{"formula": "BaSrCdPBi", "sg": "Cmc21", "xc": "HSE06", "mean atomic volume [Å3/atom]": 32.9}
{"formula": "zinc blende ZnS", "observed": "volume 19.84 Å³/atom (diffraction)", "xc": "optB88-vdW", "mean atomic volume [Å3/atom]": 20.2}
{"formula": "Ag2 In2 O3 S1", "sg": "Pm, no. 6", "xc": "SevenNet-l3i5 (machine-learned potential)", "mean atomic volume [Å3/atom]": 16.5}
{"formula": "Cd₂Nb₂O₇ (cadmium pyroniobate)", "sg": "C2/m, no. 12", "observed": "Cd2Nb2O7 (Fd-3m): volume 12.67 Å³/atom (diffraction)", "xc": "PBEsol", "mean atomic volume [Å3/atom]": 15.1}